{"compound": "W2MoSe4S2", "space_group": "P3m1", "method": "r2SCAN+rVV10", "computed bandgap energy [eV]": 0.8}
{"compound": "ScNb2O6", "space_group": "P2_1/c", "method": "r2SCAN meta-GGA", "computed bandgap energy [eV]": 0.0}
{"compound": "Fe3Si", "space_group": "Fm-3m", "method": "r2SCAN meta-GGA", "computed bandgap energy [eV]": 0.0, "experiment": "band gap 0 eV (metallic, no gap)"}
{"compound": "Fe2O3", "space_group": "Pna21", "method": "r2SCAN+U", "computed bandgap energy [eV]": 2.2, "experiment": "Fe2O3 (Pna21): band gap 2.1 eV (film, Tauc plot)"}